Ba<sub>2</sub>CuOsO<sub>6</sub> (I4/mmm) by r2SCANh -> volume 13 Å³/atom
AgBr (C2/m) by HSE06 -> volume 30 Å³/atom; vs experiment: AgBr (Fm-3m): volume 24.07 Å³/atom (diffraction)
Zr4TcB2As (P4/mbm) by r²SCAN -> volume 16 Å³/atom
CsGa<sub>3</sub> (I-4m2) by GGA-PBE -> volume 27 Å³/atom; vs experiment: volume 26.96 Å³/atom (diffraction)